Calculated properties

magnesium oxide (MgO), pressurized to 3 GPa; PBEsol; cell length a: 4.185 angstrom; mass density: 3.651 g/cm3; mean NN distance: 2.093 angstrom; minimum distance from Mg to its nearest neighbors: 2.093 angstrom; d_max from Mg to its first coordination shell: 2.093 angstrom; (V − V_0)/V_0: -1.808 % [experimental value: MgO (face-centered cubic, Fm-3m) at ambient pressure: a = 4.21 Å (single crystal); MgO (magnesia, Fm-3m) at ambient pressure: density = 3.58 g/cm³]
rutile RuO2, +0.5% [001] uniaxial strain; PBEsol; cell length a: 4.458 angstrom; c: 3.107 angstrom; mass density: 7.157 g/cm3; mean NN distance: 1.933 angstrom; minimum distance from O to its nearest neighbors: 1.933 angstrom; d_max from O to its first coordination shell: 1.975 angstrom [experimental value: unstrained RuO2 (tetragonal, P42/mnm): a = 4.51, c = 3.11 Å, density = 6.97 g/cm³ (relative density)]
SiSn (P-6m2), -2.4% (0001) biaxial strain; r2SCAN; cell length a: 4.130 angstrom; c: 7.052 angstrom; mass density: 4.679 g/cm3; mean NN distance: 2.460 angstrom; minimum distance from Si to its nearest neighbors: 2.358 angstrom; d_max from Si to its first coordination shell: 2.561 angstrom
TiSiC2 (R3m); PBEsol; cell length a: 3.173 angstrom; c: 16.00 angstrom; mass density: 3.568 g/cm3; mean NN distance: 1.930 angstrom; minimum distance from C to its nearest neighbors: 1.903 angstrom; d_max from C to its first coordination shell: 2.070 angstrom
cubic Rb2S, pressurized to 4 GPa; PBEsol; cell length a: 7.276 angstrom; mass density: 3.500 g/cm3; mean NN distance: 3.151 angstrom; minimum distance from Rb to its nearest neighbors: 3.151 angstrom; d_max from Rb to its first coordination shell: 3.151 angstrom; (V − V_0)/V_0: -14.48 % [experimental value: Rb2S (Fm-3m) at ambient pressure: density = 2.912 g/cm³ (given as specific gravity); Rb2S (antifluorite, Fm-3m) at ambient pressure: a = 7.65 Å]
α-AlF3 (R-3c), at 10 GPa; PBEsol; cell length a: 4.540 angstrom; c: 12.53 angstrom; mass density: 3.740 g/cm3; mean NN distance: 1.797 angstrom; minimum distance from Al to its nearest neighbors: 1.797 angstrom; d_max from Al to its first coordination shell: 1.797 angstrom [experimental value: AlF3 (R-3c) at ambient pressure: density = 3.07 g/cm³ (288 to 298 K); AlF3 (hexagonal, R-3c) at ambient pressure: a = 4.92 Å]
α-Ta2C; PBEsol; cell length a: 3.095 angstrom; c: 4.921 angstrom; mass density: 15.21 g/cm3; mean NN distance: 2.178 angstrom; average distance d_avg from Ta to the 3 nearest atoms: 2.178 angstrom [experimental value: a = 3.105, c = 4.944 Å (hcp), density = 15.1 g/cm³ (298 K)]
lanthanum nickel carbide (LaNiC2) (Amm2); PBEsol; cell length a: 3.951 angstrom; cell length b: 4.525 angstrom; c: 6.034 angstrom; mass density: 6.822 g/cm3; mean NN distance: 1.862 angstrom [experimental value: a = 3.96, b = 4.564, c = 6.203 Å (orthorhombic Amm2, powder XRD, on the paper's own axes)]
L21 ScAu2In; PBEsol; cell length a: 6.686 angstrom; mass density: 12.30 g/cm3; mean NN distance: 2.895 angstrom [experimental value: a = 6.692 Å (diffraction)]
MgGeN2 (P3m1), +0.75% (0001) biaxial strain; PBEsol; cell length a: 3.233 angstrom; c: 5.355 angstrom; mass density: 4.281 g/cm3; mean NN distance: 1.882 angstrom; minimum distance from Mg to its nearest neighbors: 1.995 angstrom; d_max from Mg to its first coordination shell: 2.152 angstrom [experimental value: unstrained MgGeN2 (Pna21): density = 4.41 g/cm³ (X-ray density, X-ray powder diffraction)]
CsCl-type RhIn (Pm-3m); PBEsol; cell length a: 3.189 angstrom; mass density: 11.15 g/cm3; mean NN distance: 2.762 angstrom [experimental value: a = 3.2 Å (CsCl type (B2))]
ZrSiO4 (I4_1/amd), pressurized to 10 GPa; PBEsol; cell length a: 6.514 angstrom; c: 5.928 angstrom; mass density: 4.840 g/cm3; mean NN distance: 1.695 angstrom; minimum distance from Si to its nearest neighbors: 1.617 angstrom; d_max from Si to its first coordination shell: 1.617 angstrom [experimental value: ZrSiO4 (zircon (high), I41/amd) at ambient pressure: density = 4.68 g/cm³; ZrSiO4 (zircon, I41/amd) at ambient pressure: a = 6.61, c = 5.98 Å]